- InGaAsSb [R3m], (11-20) surface, 8.5 Å film: DFT (LDA) electron affinity (EA) 4.2 eV
- tetradymite-type Sb2SeTe2 [R-3m], two-dimensional (2D) nanosheet, 3 ML: DFT (LDA) electron affinity (EA) 4.7 eV
- (100) Ag2S surface [P43212], 8.9 Å slab: DFT (LDA) electron affinity (EA) 4.9 eV [expt.: Ag2S (P21/c): electron affinity = 3.66 eV]
- (11-20) Ge3SSeTe surface [P3m1], 9.9 Å slab: DFT (PBEsol) electron affinity (EA) 4.2 eV
- (010) ordered Sn0.5Ge0.5O2 surface [Cmmm], 6.6 Å slab: DFT (PBE) electron affinity (EA) 6.3 eV
- GaAlNP [P3m1], (11-20) surface, 3.5 Å film: DFT (r2SCAN) electron affinity (EA) 3.0 eV
- In5GaTe6, two-dimensional (2D) nanosheet: PBE0@PBE electron affinity (EA) 3.2 eV
- sphalerite (ZnS), (110) surface plane, 5.7 Å slab: DFT (r2SCAN) electron affinity (EA) 3.4 eV [expt.: electron affinity = 3.8 eV ((110) face, photoemission ionisation energy minus band gap)]
- rhombohedral WS2, two-dimensional (2D) nanosheet, 3 ML: HSE06@PBE (remark: doubtful) electron affinity (EA) 3.5 eV
- (100) Ga3PAs2 surface [Imm2], 5.9 Å slab: DFT (PBE) electron affinity (EA) 4.9 eV
- (11-20) NaYS2 surface [R-3m], 8.0 Å slab: DFT (PBE) electron affinity (EA) 2.6 eV
- (100) Ga3As2Sb surface [I-4m2], 8.4 Å slab: hybrid DFT (HSE06) electron affinity (EA) 3.7 eV
- Bi2Te2Se [R-3m], two-dimensional (2D) nanosheet, 3 ML: LAK electron affinity (EA) 4.3 eV
- (11-20) ordered Ga0.5Al0.5As surface [P3m1], 6.1 Å slab: DFT (PBE) electron affinity (EA) 4.4 eV
- (010) Al5GaSb6 surface [Cm], 19.8 Å slab: DFT (r2SCAN) electron affinity (EA) 4.1 eV
- ordered Sb2Se1.5Te1.5 [C2/m], two-dimensional (2D) nanosheet, 2 ML: SCAN electron affinity (EA) 4.7 eV
- ordered Bi2S1.5Te1.5 [C2/m], two-dimensional (2D) nanosheet, 1L nanosheet: DFT (LDA) electron affinity (EA) 5.0 eV
- SnO, two-dimensional (2D) nanosheet: HSE06+D3(BJ) electron affinity (EA) 2.1 eV
- alpha-GeSe [Pnma], sheet, 2 layers: DFT (PBEsol) electron affinity (EA) 3.6 eV [expt.: GeSe (Pnma): electron affinity = 4.27 eV (ionisation energy less the band gap)]
- WMoSe4 [Pm], sheet, 2 layers: HSE06@PBE (remark: doubtful) electron affinity (EA) 3.5 eV
- (010) ordered Ga0.5Al1.5S3 surface [Cm], 5.4 Å slab: HSE06@PBE electron affinity (EA) 3.8 eV
- CdHgZn2S4 [P3m1], (11-20) surface, 5.9 Å film: DFT (r2SCAN) electron affinity (EA) 3.8 eV
- wurtzite GaAs [P63mc], (11-20) surface, 8.0 Å film: PBE+D4 electron affinity (EA) 3.6 eV [expt.: GaAs (cubic, F-43m): electron affinity = 4.07 eV]
- PbF4 [I4/mmm], two-dimensional (2D) nanosheet, 3 ML: r2SCAN+rVV10 electron affinity (EA) 8.5 eV
- (110) zinc-blende AlP surface, 9.7 Å slab: rSCAN electron affinity (EA) 4.8 eV
- (010) Li2ZnGeO4 surface [C2/m], 7.3 Å slab: DFT (PBEsol) electron affinity (EA) 3.6 eV
- (110) chalcopyrite AgInS2 surface [I-42d], 8.2 Å slab: DFT (PBEsol) electron affinity (EA) 4.6 eV
- W2MoTeS2Se3, two-dimensional (2D) nanosheet: HSE03 (remark: doubtful) electron affinity (EA) 3.7 eV
- (11-20) ordered Sn0.5Ge0.5Te surface [R3m], 10.7 Å slab: DFT (PBEsol) electron affinity (EA) 4.2 eV
- WSSe [R3m], two-dimensional (2D) nanosheet, 4 ML: DFT (LDA) (remark: doubtful: the k-points may have missed a band edge, or a crossing of bands) electron affinity (EA) 3.5 eV
- (11-20) PbSb2O6-type CaSb2O6 surface [P-31m], 10.5 Å slab: DFT (PBE) electron affinity (EA) 5.3 eV
- SnPtSe4 [P21/m], two-dimensional (2D) nanosheet, 1L nanosheet: DFT (LDA) electron affinity (EA) 4.6 eV